FeCo2Ni5 (Cmmm) / DFT-PBEsol / magnetic moment per atom 1.13 μ_B/atom
AlInPSb (P3m1) / hybrid DFT (HSE06) / average volume per atom 27.4 Å³ per atom
cadmium metagermanate (R-3c) / HSE06+D3(BJ) / theoretical direct gap Eg,dir 2.813 eV
NbWCN (Pm) / rev-vdW-DF2 / mean density of states in a window of roughly ±0.2 eV centred on EF 0.314 states/eV per atom
ordered Cs0.5K0.5O (C2/c) / DFT (r2SCAN) / average volume per atom 22.9 Å³ per atom
trigonal selenium (P3221) / r²SCAN+D3(BJ) / average volume per atom 27.0 Å³ per atom [measured: volume = 27.10 Å³/atom (diffraction)]
CoGaU (P-62m) / GAM (remark: doubtful) / ΔEf -0.49 eV per atom
Ta3Cr5 (Cmmm), +3% uniaxial strain along [010] / vdW-DF2 / mean density of states in a window of roughly ±0.2 eV centred on EF 0.682 states/eV per atom
HgMg3Se5Zn (R3m) / PET-MAD-S 1.6 (machine-learned potential) / GH 17.75 GPa / isotropic Young's modulus in the Voigt–Reuss–Hill (VRH) scheme 47.52 GPa / elastic constant C11 76.60 GPa / elastic constant C12 35.96 GPa / elastic constant C13 32.91 GPa / elastic constant C33 84.03 GPa
NbTi5 (Amm2) / DFT-PBEsol / mean density of states in a window of roughly ±0.2 eV centred on EF 1.362 states/eV per atom
HAlTeO5 (C2/c) / hybrid DFT (HSE06) / ΔEf -1.54 eV per atom
Al2Cu3Ni (Pmmm) / DFT (LDA) / minimum optical phonon frequency ω_min at the Γ point (imaginary modes negative) 137.3 cm^-1